We ran DFT (r2SCAN) on Sr3Rh4Si4 (space group I-43m, no. 217) and found that its V/N is 20 Å³ per atom.
We ran DFT (r2SCAN) on Mg2Ge3O8 (space group C2/m, no. 12) and found that its V/N is 10 Å³ per atom.
When Cs4ZnP2 (space group R-3m) is calculated with r2SCAN+U, the V/N is 43 Å³ per atom.
When MgIn2S4 (space group P4122) is calculated with HSEsol, the V/N is 22 Å³ per atom. Measurements on MgIn2S4 (Fd-3m) find a volume of 21.80 Å³/atom (diffraction).
We ran DFT (r2SCAN) on chalcopyrite MgSiP2 (space group I-42d) and found that its V/N is 21 Å³ per atom. In experiments on it, the volume is 20.65 Å³/atom (diffraction).
When CuTaO3 (space group C2/m, no. 12) is calculated with r2SCAN+U, the V/N is 14 Å³ per atom.
We ran DFT (r2SCAN) on FeIr (space group R-3m, no. 166) and found that its V/N is 13 Å³ per atom.
When PaSc3Pd12 (space group P4/mmm, no. 123) is calculated with DFT (r2SCAN), the V/N is 16 Å³ per atom.
When VW (space group Cmmm) is calculated with DFT (r2SCAN), the V/N is 15 Å³ per atom.
We ran hybrid DFT (HSE06) on olivine-type Lu2ZnS4 and found that its V/N is 23 Å³ per atom.
When Ba3In2N4 (space group Pnna, no. 52) is calculated with hybrid DFT (HSE06), the V/N is 20 Å³ per atom.
We ran DFT (r2SCAN) on SmCdGa (space group P-62m, no. 189) and found that its V/N is 23 Å³ per atom.
We ran r2SCAN+rVV10 on BiInTe (space group Pnma, no. 62) and found that its V/N is 35 Å³ per atom.
We ran DFT (r2SCAN) on NaTl5Pb5 (space group Cm, no. 8) and found that its V/N is 30 Å³ per atom.
When Cu3Ti-type Cu3Sn is calculated with DFT (r2SCAN), the V/N is 14 Å³ per atom. In the lab, it shows a volume of 14.05 Å³/atom (diffraction).
When Zr2NiAl3 (space group R-3m, no. 166) is calculated with DFT-PBEsol, the V/N is 16 Å³ per atom.
When Zn2Pt3O8 (space group C2/m, no. 12) is calculated with r2SCAN+U, the V/N is 12 Å³ per atom.
When HP-Bi2O3 is calculated with DFT (r2SCAN), the V/N is 16 Å³ per atom. As measured, Bi2O3 (P-421c) has a volume of 16.88 Å³/atom (diffraction).
We ran DFT (r2SCAN) on La6IrO12 (space group R-3) and found that its V/N is 16 Å³ per atom.
We ran DFT (r2SCAN) on half-Heusler LiMgSb (space group F-43m, no. 216) and found that its V/N is 24 Å³ per atom.
When Li2Ni3F8 (space group C2/m, no. 12) is calculated with r2SCAN+U, the V/N is 11 Å³ per atom.
We ran DFT (r2SCAN) on MgCd2ZnTe4 (space group I-42m, no. 121) and found that its V/N is 33 Å³ per atom.
We ran r2SCAN+rVV10 on CsInI2 (space group P21/c, no. 14) and found that its V/N is 46 Å³ per atom.
When CaSc3AsSe3 (space group Pm-3m, no. 221) is calculated with DFT-PBEsol, the V/N is 21 Å³ per atom.